Computed values

As₄Ba₂Fe₂O₁₁ (#140) / r2SCAN+U (remark: without LO-TO splitting) / ω_max(Γ) 879 1/cm
yttrium cobalt silicide YCo₂Si₂ (#139) / r²SCAN (remark: without LO-TO splitting) / ω_max(Γ) 410 1/cm
hafnium copper silicide HfCuSi₂ (#129) / r²SCAN (remark: without LO-TO splitting) / ω_max(Γ) 359 1/cm
rhenium dioxytrifluoride (#14) / r2SCAN+rVV10 (remark: without LO-TO splitting) / ω_max(Γ) 1077 1/cm
K4Al3Si3O12Cl (P-43n) / r²SCAN (remark: without LO-TO splitting) / ω_max(Γ) 1113 1/cm
2D layered perovskite caesium antimony iodide / r2SCAN+rVV10 (remark: has imaginary modes; without LO-TO splitting) / ω_max(Γ) 168 1/cm [measured: highest zone-centre phonon = 166.3 cm⁻¹ (layered polymorph, powder, 300 K, Raman spectroscopy)]
barium tungsten sulfide Ba₂WS₅ (#107) / r2SCAN+rVV10 (remark: without LO-TO splitting) / ω_max(Γ) 537 1/cm
SnRuSbO6 (P42nm) / r²SCAN (remark: without LO-TO splitting) / ω_max(Γ) 756 1/cm
BiCr₂O₈Sb (#65) / r2SCAN+U (remark: without LO-TO splitting) / ω_max(Γ) 745 1/cm
intermetallic La₃Au₃Bi₄ (#220) / r2SCAN+rVV10 (remark: without LO-TO splitting) / ω_max(Γ) 132 1/cm
praseodymium metaborate (#15) / r²SCAN (remark: without LO-TO splitting) / ω_max(Γ) 1436 1/cm
copper scandium telluride CuSc₅Te₈ (#216) / r2SCAN+rVV10 (remark: without LO-TO splitting) / ω_max(Γ) 257 1/cm